PET-MAD-S 1.6 (machine-learned potential) run on orthorhombic copper germanium selenide finished: average volume per atom = 21.6 A^3/atom [measured: Cu2GeSe3 (Cc): volume = 21.48 Å³/atom (293 K, diffraction)]
PBEsol run on ordered Cd0.5Zn0.5Se (P3m1, trigonal), (11-20)-oriented surface, film 6.2 angstroms in thickness finished: mean nearest-neighbour distance = 2.449 Å, vertical distance between the film's topmost and bottommost nuclei = 4.624 Å, shortest interatomic contact = 2.372 Å
MACE-MPA-0+D3(BJ) (machine-learned potential) run on W2S3Se (Pmm2), neutral S vacancy (site 1 of 3), 24-atom cell, from the pure elements finished: E_f = 3.22 eV
r2SCAN run on BaReO3 (Pm-3m, cubic), substitutional Bi impurity at the Re site, 25% Bi substitution finished: cell parameter a = 4.152 Å, avg. dopant–NN distance (6 neighbors) = 2.230 Å, volume change per atom = 9.161 %
GFN1-xTB (tight binding) run on ordered Sn0.125Si0.875C (F-43m, cubic) finished: average volume per atom = 11.5 A^3/atom
WC run on Sn2SbCl (R-3m, rhombohedral), (11-20)-oriented surface, film 9.0 angstroms in thickness finished: EA = 3.96 eV
LDA run on YCuCoP2 (I-4m2), (100) surface, 5.8 Å film (remark: doubtful: it includes the strain energy of another functional's geometry) finished: surface energy per unit area = 1.85 J/m2
SevenNet-l3i5 (machine-learned potential) run on Zn2SnGeO6 (R3, rhombohedral) finished: bulk modulus K = 141 GPa
vdW-DF2 run on NbWSSe3 (P3m1, trigonal), neutral Nb antisite on the W site, pure-element reservoirs, 24-atom supercell (remark: doubtful: it includes the strain energy of another functional's geometry) finished: E_f = -0.95 eV
PET-OMat-S (machine-learned potential) run on CoAgCu (P3m1, trigonal) (remark: not the ground state) finished: E_f = 0.28 eV atom⁻¹
PBEsol run on ZrNb2CN2 (Immm, orthorhombic), (010)-oriented surface, film 6.7 angstroms in thickness finished: electron work function = 2.97 eV
LDA run on diarsenic triselenide (As2Se3) (R-3m, rhombohedral) finished: E_f = -0.14 eV atom⁻¹ [measured: As2Se3 (phase not stated): formation enthalpy = -24.5 kcal/mol, or -0.212 eV/atom (298 K)]